First-principles data

[MACE-MPA-0 (machine-learned potential)] NbTaN2 (P3m1): Hill shear modulus = 42.82 GPa, E_Hill = 120.8 GPa, elastic stiffness coefficient c11 = 280.6 GPa, elastic stiffness coefficient c12 = 198.5 GPa, elastic stiffness coefficient c13 = 195.5 GPa, elastic stiffness coefficient c33 = 301.7 GPa
[SevenNet-0 (machine-learned potential)] SnTiBa4O8 (C2/m): Hill shear modulus = 49.34 GPa, E_Hill = 126.0 GPa, polycrystalline Poisson's ratio ν (Hill average) = 0.276, longitudinal sound velocity v_l (polycrystalline) = 5.121 km/s, polycrystalline transverse sound velocity = 2.846 km/s, θ_D from the mean sound velocity = 371.2 K
[MACE-MPA-0 (machine-learned potential)] NbScN2Br2 (P-6m2): Hill shear modulus = 15.81 GPa, E_Hill = 43.65 GPa, elastic stiffness coefficient c11 = 106.5 GPa, elastic stiffness coefficient c12 = 47.44 GPa, elastic stiffness coefficient c13 = 29.92 GPa, elastic stiffness coefficient c33 = 121.5 GPa
[PBEsol] SnPbSe2 (Pmmm), lattice parameters set to PbSnS2 values: Hill shear modulus = 36.44 GPa, E_Hill = 95.16 GPa, polycrystalline Poisson's ratio ν (Hill average) = 0.306, longitudinal sound velocity v_l (polycrystalline) = 4.017 km/s, polycrystalline transverse sound velocity = 2.125 km/s, θ_D from the mean sound velocity = 242.2 K
[PET-OMat-S (machine-learned potential)] Al3Ga2NAs4 (I-4m2): Hill shear modulus = 44.32 GPa, E_Hill = 111.4 GPa, elastic stiffness coefficient c11 = 143.6 GPa, elastic stiffness coefficient c12 = 38.32 GPa, elastic stiffness coefficient c13 = 55.97 GPa, elastic stiffness coefficient c33 = 103.4 GPa
[PBEsol] ScSnSe2I (I-4m2): Hill shear modulus = 12.28 GPa, E_Hill = 33.52 GPa, elastic stiffness coefficient c11 = 52.82 GPa, elastic stiffness coefficient c12 = 37.67 GPa, elastic stiffness coefficient c13 = 29.04 GPa
[PET-MAD-S 1.6 (machine-learned potential)] MoTiN2 (P-6m2): Hill shear modulus = 171.6 GPa, E_Hill = 414.7 GPa, elastic stiffness coefficient c11 = 471.1 GPa, elastic stiffness coefficient c12 = 157.7 GPa, elastic stiffness coefficient c13 = 91.64 GPa, elastic stiffness coefficient c33 = 508.0 GPa
[PET-OMat-S (machine-learned potential)] Ti4ZnSnC2 (P-6m2): Hill shear modulus = 75.87 GPa, E_Hill = 188.6 GPa, elastic stiffness coefficient c11 = 252.3 GPa, elastic stiffness coefficient c12 = 78.29 GPa, elastic stiffness coefficient c13 = 61.12 GPa, elastic stiffness coefficient c33 = 203.8 GPa
[PET-MAD-S 1.6 (machine-learned potential)] Mo2WTaN4 (Pmm2): Hill shear modulus = 129.7 GPa, E_Hill = 336.9 GPa, polycrystalline Poisson's ratio ν (Hill average) = 0.299, longitudinal sound velocity v_l (polycrystalline) = 6.046 km/s, polycrystalline transverse sound velocity = 3.236 km/s, θ_D from the mean sound velocity = 495.1 K
[PET-OMAD-S (machine-learned potential)] AlInSc4N6 (Cm): Hill shear modulus = 129.5 GPa, E_Hill = 320.7 GPa
[PBE] InGaAlSb3 (P3m1) (remark: doubtful): Hill shear modulus = 22.26 GPa, E_Hill = 56.91 GPa, elastic stiffness coefficient c11 = 73.90 GPa, elastic stiffness coefficient c12 = 32.25 GPa, elastic stiffness coefficient c13 = 21.85 GPa, elastic stiffness coefficient c33 = 85.46 GPa
[PET-MAD-S 1.6 (machine-learned potential)] half-Heusler TiPdSn (F-43m): Hill shear modulus = 51.91 GPa, E_Hill = 136.0 GPa, elastic stiffness coefficient c11 = 175.5 GPa, elastic stiffness coefficient c12 = 91.37 GPa, elastic stiffness coefficient c44 = 59.75 GPa, polycrystalline Poisson's ratio ν (Hill average) = 0.310
[MACE-MPA-0 (machine-learned potential)] OsCaS3 (Pnma): Hill shear modulus = 31.81 GPa, E_Hill = 83.53 GPa, ΔE (vs. I4/mcm phase) = -40.56 meV atom⁻¹
[PBE+D3(BJ)] 1T-HfSe2 (P-3m1): Hill shear modulus = 27.04 GPa, E_Hill = 65.12 GPa, elastic stiffness coefficient c11 = 120.3 GPa, elastic stiffness coefficient c12 = 23.47 GPa, elastic stiffness coefficient c13 = 8.89 GPa
[EAM (force field)] Ni2Pt5CoFe2 (P4mm): Hill shear modulus = 57.08 GPa, E_Hill = 157.4 GPa, elastic stiffness coefficient c11 = 316.9 GPa, elastic stiffness coefficient c12 = 154.4 GPa, elastic stiffness coefficient c13 = 198.2 GPa, elastic stiffness coefficient c33 = 226.2 GPa
[WC] fcc Cu (remark: doubtful): Hill shear modulus = 58.74 GPa, E_Hill = 158.5 GPa, elastic stiffness coefficient c11 = 215.8 GPa, elastic stiffness coefficient c12 = 155.1 GPa, elastic stiffness coefficient c44 = 91.22 GPa, polycrystalline Poisson's ratio ν (Hill average) = 0.349; vs lab value: shear modulus = 48.3 GPa (fcc), Young's modulus = 123 GPa (approximate value), C11 = 168 GPa (fcc, single crystal), C12 = 122.5 GPa (fcc), C44 = 75.3 GPa, Poisson's ratio = 0.35 (fcc)
[PET-MAD-S 1.6 (machine-learned potential)] In5PAs4 (R3m): Hill shear modulus = 24.64 GPa, E_Hill = 64.65 GPa, polycrystalline Poisson's ratio ν (Hill average) = 0.312, hardness (Vickers, empirical estimate) = 3.720 GPa, longitudinal sound velocity v_l (polycrystalline) = 4.088 km/s, polycrystalline transverse sound velocity = 2.137 km/s
[PET-OMat-S (machine-learned potential)] ScN (P63mc), lattice parameters set to InN values: Hill shear modulus = 51.81 GPa, E_Hill = 131.9 GPa, elastic stiffness coefficient c11 = 181.8 GPa, elastic stiffness coefficient c12 = 79.08 GPa, elastic stiffness coefficient c13 = 63.69 GPa, elastic stiffness coefficient c33 = 120.0 GPa
[MACE-MPA-0 (machine-learned potential)] MoTiCN (R3m): Hill shear modulus = 102.1 GPa, E_Hill = 270.0 GPa, elastic stiffness coefficient c11 = 425.6 GPa, elastic stiffness coefficient c12 = 226.2 GPa, elastic stiffness coefficient c13 = 161.1 GPa, elastic stiffness coefficient c33 = 356.0 GPa
[SevenNet-0+D3(BJ) (machine-learned potential)] GaSrLi3Te4 (P-43m): Hill shear modulus = 10.08 GPa, E_Hill = 26.65 GPa, elastic stiffness coefficient c11 = 42.54 GPa, elastic stiffness coefficient c12 = 16.10 GPa, elastic stiffness coefficient c44 = 8.40 GPa, polycrystalline Poisson's ratio ν (Hill average) = 0.322
[r2SCAN] wurtzite GaN: Hill shear modulus = 114.8 GPa, E_Hill = 288.4 GPa, elastic stiffness coefficient c11 = 369.6 GPa, elastic stiffness coefficient c12 = 133.6 GPa, elastic stiffness coefficient c13 = 100.1 GPa; vs lab value: shear modulus = 121 GPa (wurtzite, single crystal, indentation), Young's modulus = 295 GPa (nanoindentation), C11 = 390 GPa (wurtzite, single crystal, bulk), C12 = 145 GPa (single crystal, 300 K), C13 = 106 GPa (single crystal, 300 K)
[PBEsol] α-cristobalite GeO2 (P41212): Hill shear modulus = 23.43 GPa, E_Hill = 49.23 GPa, elastic stiffness coefficient c11 = 42.08 GPa, elastic stiffness coefficient c12 = 1.91 GPa, elastic stiffness coefficient c13 = 9.02 GPa; vs lab value: GeO2 (amorphous, vitreous): shear modulus = 18.9 GPa (77 K), Young's modulus = 43.3 GPa (298 K)
[PBE] LiBF4 (P-43m): Hill shear modulus = 16.48 GPa, E_Hill = 43.24 GPa, elastic stiffness coefficient c11 = 68.90 GPa, elastic stiffness coefficient c12 = 23.12 GPa, elastic stiffness coefficient c44 = 13.19 GPa
[PBEsol] geikielite (TiMgO3) (R-3): Hill shear modulus = 88.87 GPa, E_Hill = 227.5 GPa, elastic stiffness coefficient c11 = 329.0 GPa, elastic stiffness coefficient c12 = 143.1 GPa, elastic stiffness coefficient c13 = 90.55 GPa
[r2SCAN] akimotoite (MgSiO3) (R-3): Hill shear modulus = 134.4 GPa, E_Hill = 332.9 GPa, elastic stiffness coefficient c11 = 465.1 GPa, elastic stiffness coefficient c12 = 152.4 GPa, elastic stiffness coefficient c13 = 80.69 GPa; vs lab value: shear modulus = 132 GPa (akimotoite), C11 = 472 GPa (ilmenite structure, 298 K), C12 = 168 GPa (ilmenite structure, 298 K), C13 = 70 GPa (ilmenite, single crystal); MgSiO3 (phase not stated): Young's modulus = 90 GPa (ceramic)
[MACE-MPA-0 (machine-learned potential)] In6AsSb5 (Cm): Hill shear modulus = 17.34 GPa, E_Hill = 45.69 GPa, polycrystalline Poisson's ratio ν (Hill average) = 0.318, hardness (Vickers, empirical estimate) = 2.618 GPa, longitudinal sound velocity v_l (polycrystalline) = 3.457 km/s, polycrystalline transverse sound velocity = 1.788 km/s
[PBEsol] hydrophilite (CaCl2): Hill shear modulus = 12.35 GPa, E_Hill = 31.13 GPa, polycrystalline Poisson's ratio ν (Hill average) = 0.261, longitudinal sound velocity v_l (polycrystalline) = 4.117 km/s, polycrystalline transverse sound velocity = 2.343 km/s
[PET-OMAD-S (machine-learned potential)] HfSi2Ge3 (Cm): Hill shear modulus = 27.68 GPa, E_Hill = 73.26 GPa, polycrystalline Poisson's ratio ν (Hill average) = 0.323, longitudinal sound velocity v_l (polycrystalline) = 4.102 km/s, polycrystalline transverse sound velocity = 2.097 km/s, θ_D from the mean sound velocity = 258.1 K
[MACE-MPA-0 (machine-learned potential)] Co5Ir3Si8 (Cm): Hill shear modulus = 79.07 GPa, E_Hill = 206.6 GPa
[MACE-MPA-0 (machine-learned potential)] RbPt2S3 (R-3m): Hill shear modulus = 12.88 GPa, E_Hill = 33.79 GPa, elastic stiffness coefficient c11 = 82.25 GPa, elastic stiffness coefficient c12 = 25.47 GPa, elastic stiffness coefficient c13 = 18.33 GPa, elastic stiffness coefficient c33 = 26.31 GPa
[PBE] zinc-blende HfC: Hill shear modulus = 30.77 GPa, E_Hill = 86.72 GPa, elastic stiffness coefficient c11 = 173.9 GPa, elastic stiffness coefficient c12 = 151.7 GPa, elastic stiffness coefficient c44 = 59.04 GPa; vs lab value: HfC (Fm-3m): shear modulus = 193 GPa (polycrystal, 298 K, C/Hf 0.967, adjusted to zero porosity), Young's modulus = 410 GPa (ceramic)
[MACE-MPA-0 (machine-learned potential)] In3GaAs3P (Amm2): Hill shear modulus = 24.23 GPa, E_Hill = 63.82 GPa, polycrystalline Poisson's ratio ν (Hill average) = 0.317, hardness (Vickers, empirical estimate) = 3.658 GPa, longitudinal sound velocity v_l (polycrystalline) = 4.226 km/s, polycrystalline transverse sound velocity = 2.187 km/s